Simulation summary

| compound | space group | case | theory | theoretical energy band gap [eV] | expt. |
|---|---|---|---|---|---|
| Cr2Ru3Sn | P4/mmm | - | PBEsol | 0.00 | - |
| CdGd3O | R-3m | -1% uniaxial strain along [0001] | PBEsol | 0.00 | - |
| Hf₂ZrCo | Cmc2₁ | uniaxially strained by -2.4% along [100], zero transverse strain | HISS | 0.00 | - |
| Pb₂SeTe | Pmn2₁ | - | HSEsol | 0.82 | PbSe0.5Te0.5 (alloy, Fm-3m): band gap = 0.3 eV (300 K, optical gap) |
| Ca₃GeSe₄ | P4/mmm | at the lattice parameters of Ca₃SnSe₄ | HSE06 | 1.51 | - |
| Nb₃HfO₈ | Pmmm | under uniaxial strain of +2% in the [100] direction | LAK | 0.00 | - |
| YPd₂Al | P6₃/mmc | under biaxial strain of -1% in the (0001) plane | HSE06 | 0.00 | - |
| AuCu2Sn4 | C2/m | - | HSE06 | 0.00 | - |
| HfTiSi4 | F222 | -1.2% biaxial strain in the (001) plane | PBEsol | 0.00 | - |
| Sc₈Te₃Se | Amm2 | - | HSE06 | 0.00 | - |
| bismuth sulfide | R-3m | at 2 GPa | r2SCAN | 0.00 | Bi2S3 (orthorhombic, Pnma) at ambient pressure: band gap = 1.3 eV |
| W₂TiMoS₈ | P3m1 | under biaxial strain of +0.8% in the (0001) plane | HSE06 | 0.00 | - |
| Mg₂Au₃Ag₄ | C2/m | - | WC | 0.00 | - |
| Rb2Al2BiAsH2 | Pm | - | N12-SX | 1.97 | - |
| V₅RuGe₂ | P-4m2 | under uniaxial strain of -2.4% in the [100] direction | HSE03 | 0.00 | - |
| C10H2F4O2S | P-1 | at 1 GPa | r2SCAN+D4 | 3.24 | - |